Calculated properties

compound & space group & case & method & remark & result & experiment \\
\hline
BaCuZn$_2$ & R-3m & - & r2SCAN meta-GGA & - & a 4.309 Å; c lattice constant 17.49 Å; crystallographic density D$_x$ 5.874 g/cm3; ⟨d$_{NN}$⟩ 2.716 Å & - \\
ZrTiN2 & C2/m & - & r2SCAN meta-GGA & - & a 4.443 Å; b-axis length 4.441 Å; c lattice constant 4.429 Å; crystallographic density D$_x$ 6.351 g/cm3; ⟨d$_{NN}$⟩ 2.214 Å; average distance from Ti to its 6 nearest neighbors 2.219 Å & - \\
BaSrPdAg & Amm2 & +1% biaxial strain in the (001) plane & r2SCAN meta-GGA & - & a 4.820 Å; b-axis length 4.484 Å; c lattice constant 11.70 Å; crystallographic density D$_x$ 5.768 g/cm3; ⟨d$_{NN}$⟩ 3.083 Å; shortest bond length from Sr to its first coordination sphere 3.240 Å & - \\
Pb2HfZrO6 & R3 & - & r2SCAN meta-GGA & - & a 5.524 Å; crystallographic density D$_x$ 7.425 g/cm3; ⟨d$_{NN}$⟩ 2.124 Å & - \\
chalcopyrite cadmium tin arsenide & I-42d & +2% uniaxial strain along [110] & r2SCAN meta-GGA & - & a 6.205 Å; c lattice constant 11.88 Å; crystallographic density D$_x$ 5.531 g/cm3; ⟨d$_{NN}$⟩ 2.634 Å; shortest bond length from As to its first coordination sphere 2.625 Å; longest As bond length in the first coordination shell 2.677 Å & unstrained CdSnAs2 (I-42d): a = 6.093 Å; unstrained CdSnAs2 (chalcopyrite, I-42d): density = 5.72 g/cm³ \\
VPd & Pmma & -0.75% uniaxial strain along [100] & DFT (PBEsol) & - & a 4.290 Å; b-axis length 2.657 Å; c lattice constant 4.774 Å; crystallographic density D$_x$ 9.605 g/cm3; ⟨d$_{NN}$⟩ 2.633 Å; shortest bond length from Pd to its first coordination sphere 2.633 Å & - \\
Al$_3$N$_2$P & Imm2 & -0.8% biaxial strain in the (001) plane & r2SCAN meta-GGA & - & a 3.296 Å; b-axis length 9.998 Å; c lattice constant 4.723 Å; crystallographic density D$_x$ 2.985 g/cm3; ⟨d$_{NN}$⟩ 1.969 Å; shortest bond length from Al to its first coordination sphere 1.906 Å & - \\
MgBeZn2S4 & R3m & - & r2SCAN meta-GGA & - & a 3.765 Å; c lattice constant 37.19 Å; crystallographic density D$_x$ 3.190 g/cm3; ⟨d$_{NN}$⟩ 2.261 Å & - \\
FeNiP & P-62m & - & r2SCAN meta-GGA & - & a 5.801 Å; c lattice constant 3.426 Å; crystallographic density D$_x$ 7.261 g/cm3; ⟨d$_{NN}$⟩ 2.258 Å; shortest bond length from Ni to its first coordination sphere 2.194 Å; longest Ni bond length in the first coordination shell 2.266 Å & - \\
BaSrO4 & Cmmm & - & r2SCAN meta-GGA & - & a 5.221 Å; b-axis length 6.765 Å; c lattice constant 5.221 Å; crystallographic density D$_x$ 5.204 g/cm3; ⟨d$_{NN}$⟩ 1.870 Å; average distance from Sr to its 10 nearest neighbors 2.699 Å & - \\
TiNiGe & Pnma & +2% uniaxial strain along [010] & r2SCAN meta-GGA & - & a 6.189 Å; b-axis length 3.799 Å; c lattice constant 7.048 Å; crystallographic density D$_x$ 7.182 g/cm3; ⟨d$_{NN}$⟩ 2.449 Å; shortest bond length from Ge to its first coordination sphere 2.365 Å & TiNiGe (Pnma): a = 6.244, b = 3.747, c = 7.147 Å (powder, experimental cell quoted from ICSD 53862, on the paper's own axes); unstrained TiNiGe (NiTiSi type, Pnma): density = 7.11 g/cm³ (293 K, X-ray density, X-ray diffraction) \\
Cd$_2$STe & R-3m & at 2 GPa & r2SCAN+rVV10 & - & a 4.011 Å; c lattice constant 19.86 Å; crystallographic density D$_x$ 6.922 g/cm3; ⟨d$_{NN}$⟩ 2.799 Å; avg. NN distance at the Cd site (6 neighbors) 2.850 Å & - \\
Nb$_6$Cr & C2/m & +1% uniaxial strain along [100] & r2SCAN meta-GGA & - & a 10.34 Å; b-axis length 3.228 Å; c lattice constant 7.256 Å; crystallographic density D$_x$ 8.448 g/cm3; ⟨d$_{NN}$⟩ 2.740 Å; shortest bond length from Nb to its first coordination sphere 2.722 Å & - \\
lime (calcium oxide) & - & - & r2SCAN meta-GGA & - & a 4.795 Å; crystallographic density D$_x$ 3.379 g/cm3; ⟨d$_{NN}$⟩ 2.397 Å; minimum pair distance r$_{min}$ around Ca sites 2.397 Å & a = 4.811 Å, density = 3.32 g/cm³ (lime, cubic) \\
ZrNbV$_4$ & F-43m & - & r2SCAN meta-GGA & - & a 7.226 Å; crystallographic density D$_x$ 6.830 g/cm3; ⟨d$_{NN}$⟩ 2.698 Å; shortest bond length from V to its first coordination sphere 2.549 Å; longest V bond length in the first coordination shell 2.560 Å & - \\
Cd$_2$Sn$_2$As$_2$BiSb & C2 & at 2 GPa & r2SCAN meta-GGA & - & a 14.00 Å; b-axis length 6.195 Å; c lattice constant 6.387 Å; crystallographic density D$_x$ 6.340 g/cm3; ⟨d$_{NN}$⟩ 2.672 Å; shortest bond length from Sn to its first coordination sphere 2.638 Å & - \\
Ca2LaTaO6 & R-3 & +1.6% biaxial strain in the (0001) plane & r2SCAN meta-GGA & - & a 6.021 Å; c lattice constant 14.10 Å; crystallographic density D$_x$ 5.582 g/cm3; ⟨d$_{NN}$⟩ 2.122 Å; shortest bond length from Ca to its first coordination sphere 2.362 Å; longest Ca bond length in the first coordination shell 2.513 Å & - \\
BiTeS & C2/m & +1.2% uniaxial strain along [010] & DFT (PBEsol) & - & a 15.01 Å; b-axis length 4.295 Å; c lattice constant 5.663 Å; crystallographic density D$_x$ 6.744 g/cm3; ⟨d$_{NN}$⟩ 2.730 Å; shortest bond length from S to its first coordination sphere 2.692 Å & - \\
Ca$_2$NiPtGa & Imm2 & - & r2SCAN meta-GGA & - & a 4.129 Å; b-axis length 8.922 Å; c lattice constant 5.463 Å; crystallographic density D$_x$ 6.662 g/cm3; ⟨d$_{NN}$⟩ 2.680 Å; shortest bond length from Ca to its first coordination sphere 2.998 Å & - \\
AlBNP & Pmc21 & +3% biaxial strain in the (100) plane & r2SCAN meta-GGA & - & a 3.181 Å; b-axis length 5.885 Å; c lattice constant 5.170 Å; crystallographic density D$_x$ 2.840 g/cm3; ⟨d$_{NN}$⟩ 1.798 Å; shortest bond length from Al to its first coordination sphere 1.920 Å & - \\
pyrochlore indium germanate & - & - & HSE06 hybrid DFT & - & a 9.718 Å; crystallographic density D$_x$ 7.047 g/cm3; ⟨d$_{NN}$⟩ 1.942 Å; average distance from In to its 2 nearest neighbors 2.104 Å & - \\
Pt$_5$Cu & Cmmm & - & r2SCAN meta-GGA & - & a 3.882 Å; b-axis length 11.71 Å; c lattice constant 3.883 Å; crystallographic density D$_x$ 19.55 g/cm3; ⟨d$_{NN}$⟩ 2.716 Å & - \\
Y$_3$Al$_4$Ge$_2$ & P-62m & - & r2SCAN meta-GGA & - & a 7.096 Å; c lattice constant 4.180 Å; crystallographic density D$_x$ 4.736 g/cm3; ⟨d$_{NN}$⟩ 2.767 Å & - \\
La$_2$Pt$_2$SbP & P3m1 & - & r2SCAN meta-GGA & - & a 4.413 Å; c lattice constant 8.375 Å; crystallographic density D$_x$ 9.648 g/cm3; ⟨d$_{NN}$⟩ 2.776 Å & - \\
TaMnPt$_2$ & Fmmm & - & r2SCAN meta-GGA & - & a 5.553 Å; b-axis length 5.557 Å; c lattice constant 7.891 Å; crystallographic density D$_x$ 17.08 g/cm3; ⟨d$_{NN}$⟩ 2.776 Å; average distance from Mn to its 12 nearest neighbors 2.782 Å & - \\
BaVNiP2 & I-4m2 & +1.6% biaxial strain in the (110) plane & DFT (PBEsol) & - & a 3.874 Å; c lattice constant 12.71 Å; crystallographic density D$_x$ 5.379 g/cm3; ⟨d$_{NN}$⟩ 2.507 Å; shortest bond length from V to its first coordination sphere 2.302 Å; longest V bond length in the first coordination shell 2.302 Å & - \\
BrI & Cmcm & - & rVV10 & - & a 7.042 Å; b-axis length 4.657 Å; c lattice constant 8.954 Å; crystallographic density D$_x$ 4.678 g/cm3; ⟨d$_{NN}$⟩ 2.813 Å; average distance from I to its 2 nearest neighbors 2.813 Å & BrI (Cmc21): density = 4.49 g/cm³ (single crystal, 293 K, X-ray density, single-crystal X-ray diffraction) \\
LiNbTe$_2$ & P6$_3$/mmc & - & HSE06 hybrid DFT & - & a 3.746 Å; c lattice constant 14.74 Å; crystallographic density D$_x$ 6.585 g/cm3; ⟨d$_{NN}$⟩ 2.818 Å & - \\
V4PdPt & P2/m & - & r2SCAN meta-GGA & - & a 4.012 Å; b-axis length 3.465 Å; c lattice constant 6.302 Å; crystallographic density D$_x$ 10.10 g/cm3; ⟨d$_{NN}$⟩ 2.625 Å; average distance from Pt to its 12 nearest neighbors 2.714 Å & - \\
SrMgAg$_2$In$_2$ & P-3m1 & - & r2SCAN meta-GGA & - & a 4.758 Å; c lattice constant 7.614 Å; crystallographic density D$_x$ 6.200 g/cm3; ⟨d$_{NN}$⟩ 2.936 Å & - \\
In2CuAg & Pm & - & DFT (PBEsol) & doubtful: the k-mesh, or the interpolation on it, may be too coarse & a 3.099 Å; b-axis length 3.155 Å; c lattice constant 7.908 Å & - \\
Au$_4$AgIn & C2/m & - & r2SCAN meta-GGA & - & a 5.047 Å; b-axis length 8.940 Å; c lattice constant 5.032 Å; crystallographic density D$_x$ 15.48 g/cm3; ⟨d$_{NN}$⟩ 2.919 Å; β (conventional cell) 107.3 degrees & - \\